Simulation summary

ordered Cs₀.₅Li₀.₅Si (Fd3̄m, cubic) | DFT (r2SCAN) | ρ_calc 2.68 g/cm^3 | E_compound − E_competing phases 25 meV atom⁻¹ | cohesive energy of the solid 3.07 eV/atom
Cu2 Ga5 N1 O2 (P2₁/c, monoclinic) | DFT (r2SCAN) | ρ_calc 6.23 g/cm^3 | E_compound − E_competing phases 88 meV atom⁻¹ | cohesive energy of the solid 4.04 eV/atom | electronic density of states at the Fermi level N(E_F) 0.12 per eV per atom
Fe4 O7 Sr1 (P3̄1m, trigonal) | r2SCAN+U | ρ_calc 4.38 g/cm^3 | E_compound − E_competing phases 145 meV atom⁻¹
In4 N5 Y1 (R3m, rhombohedral) | DFT (r2SCAN) | magnetic moment per atom 0.0 μ_B/atom
Li2Cu2O3 (C2/c) | DFT (r2SCAN) | maximum on-site magnetic moment 0.58 μB | saturation magnetic polarisation J_s 0.00 T | ferromagnetic stabilization energy relative to the lowest competing magnetic order -61 meV per magnetic atom
Ba3 Ni2 O5 (P4/mmm, tetragonal) | r2SCAN+U | maximum on-site magnetic moment 1.62 μB | saturation magnetic polarisation J_s 0.00 T | ferromagnetic stabilization energy relative to the lowest competing magnetic order -111 meV per magnetic atom
Ni3GaAs3 (P3m1) | r2SCAN+rVV10 | ρ_calc 7.15 g/cm^3 | E_compound − E_competing phases 141 meV atom⁻¹ | cohesive energy of the solid 4.07 eV/atom | electronic density of states at the Fermi level N(E_F) 0.48 per eV per atom
O7 Os1 Sb2 (P2₁/c, monoclinic) | r2SCAN+rVV10 | average volume per atom 11 Å^3/atom
(011̄5)-oriented Sb2 Sr2 Te3 surface (R3̄m, rhombohedral) | r2SCAN+rVV10 | surface energy per unit area 0.3 J/m^2
Li10MnVO7 (P3m1) | r2SCAN+U | magnetic moment per atom 0.0 μ_B/atom
Au1 Pd1 Pt2 (P4/nmm, tetragonal) | DFT (r2SCAN) | formation energy per atom 0.0 eV/atom
Fe2GeO4 (Fd-3m) | r2SCAN+U | average volume per atom 11 Å^3/atom [lab value: volume 10.63 Å³/atom (diffraction)]
Ge1 Ni1 O6 W1 (P2₁/c, monoclinic) | r2SCAN+U | average volume per atom 10 Å^3/atom
HfTi2Fe2Rh3Sn3 (Imm2) | DFT (r2SCAN) | bulk modulus 154 GPa
CuBe4O5 (Imma) | hybrid DFT (HSE06) (remark: the magnetic order is undecided) | magnetic moment per atom 0.0 μ_B/atom
Br6 Po1 Ru1 (P1̄, triclinic) | r2SCAN+rVV10 | average volume per atom 30 Å^3/atom
CoRu2S6 (Pbca) | r2SCAN+rVV10 (remark: the magnetic order is undecided) | spin polarization ratio at the Fermi energy (absolute value) 99 %
As2 Ba4 Te1 (I4̄2d, tetragonal), carriers: electrons | full matrix elements in PBEsol, on HSE06's bands | mobility of electrons from a full-matrix-element calculation 40 cm²/Vs
Fe1 Ga1 N2 (P3m1, trigonal) | DFT (r2SCAN) | magnetic moment per atom 0.0 μ_B/atom
KBiScOsO6 (P21) | hybrid DFT (HSE06) | maximum on-site magnetic moment 1.31 μB | saturation magnetic polarisation J_s 0.00 T | ferromagnetic stabilization energy relative to the lowest competing magnetic order -46 meV per magnetic atom
F8 Te1 Ti1 (Pbca, orthorhombic) | r2SCAN+rVV10 | average volume per atom 14 Å^3/atom
Y6RhO12 (R-3) | DFT (r2SCAN) | formation energy per atom -3.2 eV/atom
Ag2 Cu1 P1 (I4/mmm, tetragonal) | r2SCAN+rVV10 | formation energy per atom 0.3 eV/atom
Cu1 Ni1 Pd2 (P4/mmm, tetragonal) | DFT-PBEsol | bulk modulus 196 GPa